DFT results

* Hf2ZrTiCl12 (P-31m): PBE+D3(BJ) E_form -1.82 eV/atom
* LaTi3Si4 (Pm): PBE E_form -0.53 eV/atom
* In2SeS (Cm), atomically thin sheet, 1L: PBE+D3(BJ) (remark: doubtful) E_vac − E_CBM 4.40 eV
* CoNiBr4 (C2/m), sheet, 1 layer: LDA magnetic moment 0.78 μB per atom
* Ga3AlAs4 (Cm), (010) facet, d_slab = 9.9 Å: PBE (remark: doubtful: it includes the strain energy of another functional's geometry) specific surface energy 0.54 J/m^2
* HfTiSnSiO8 (I-4m2): PBE+U+D3(BJ)-ATM (remark: doubtful: the cell and its end members may not have kept one structure) excess enthalpy over a mechanical mixture of I-4m2 Hf2SnSiO8 and I-4m2 Ti2SnSiO8 -18.17 meV per atom
* Sn2Ge2TeSe3, atomically thin sheet: PBE (remark: doubtful) E_vac − E_VBM 4.71 eV
* germanium(IV) selenide (P-3m1), P substituting for Se (P_Se), 5.56% P doping: rev-vdW-DF2 DOS within ~0.4 eV of E_F 0.408 states/eV per atom
* AuCuSn2 (Imm2), (010) facet, d_slab = 15.7 Å: BLYP (remark: doubtful: it includes the strain energy of another functional's geometry) specific surface energy 0.38 J/m^2
* VWMoSi6 (Fmm2): PET-MAD-S 1.6 (machine-learned potential) min. optical phonon freq. at Γ (imag. as negative) 153.6 cm^-1
* CdHgZn2S4 (P3m1), (11-20) facet, d_slab = 6.0 Å: GLLB-SC calculated minimum direct band gap 3.420 eV
* orthorhombic palladium monosilicide, (100) facet, d_slab = 11.1 Å: PBEsol ⟨d_NN⟩ 2.407 angstrom, vertical distance between the film's topmost and bottommost nuclei 10.01 angstrom, shortest nearest-neighbor distance 2.361 angstrom
* Mg2SSe (P3m1), As substituting for S (As_S) (site 1 of 2), substituted fraction x = 1/8: TPSS M_tot per cell 1 μB, maximum local spin moment 0.311 μB
* In2AlN2P (Cm), neutral Al-site vacancy (V_Al) (next to 1 N), 36-atom cell, chemical potentials of the pure elements: PBEsol defect formation enthalpy ΔH_f 4.91 eV
* SnSb2Te4 (R-3m), atomically thin sheet, 1L: LDA calculated minimum direct band gap 0.736 eV
* CaMgRh4O8 (F-43m): PBE compression modulus 161 GPa
* KHg2 (Imma), (110) facet, d_slab = 4.3 Å: r²SCAN ⟨d_NN⟩ 3.238 angstrom, vertical distance between the film's topmost and bottommost nuclei 3.394 angstrom, shortest nearest-neighbor distance 3.090 angstrom
* ZrTiN2 (R-3m), O substituting for N (O_N) (next to 3 Ti and 3 Zr), substituted fraction x = 1/16: MACE-MPA-0 (machine-learned potential) substitution energy E_sub -1.75 eV
* Sn2Si4CGe5 (P1), neutral Ge-site vacancy (V_Ge) (site 2 of 5), 24-site supercell: PBE calculated HOMO-LUMO gap 0.000 eV
* VSnSe4 (C2/m), atomically thin sheet, 1L: LDA magnetic moment 0.14 μB per atom
* RuAl2 (I4/mmm), (100) facet, d_slab = 15.6 Å: HSE06 calculated band gap E_g 0.00 eV [observed: bulk RuAl2 (Fddd): band gap 0.3 eV (polycrystal, 95% dense, Arrhenius fit of resistivity above 500 K)]
* L12 ScPt3 (Pm-3m), Zr substituting for Sc (Zr_Sc), substituted fraction x = 1/8: PBE cell parameter a 4.005 angstrom, mean distance between the dopant and its 12 nearest neighbours 2.835 angstrom, change in average atomic volume 0.336 %
* GeSi5N8 (I-4), neutral Si-site vacancy (V_Si) (site 2 of 2), 56-site supercell: LDA calculated max. energy gap near E_F 2.979 eV, calculated HOMO-LUMO gap 0.257 eV
* In5P3As2 (R3m), (11-20) facet, d_slab = 4.2 Å: PBEsol E_vac − E_VBM 5.27 eV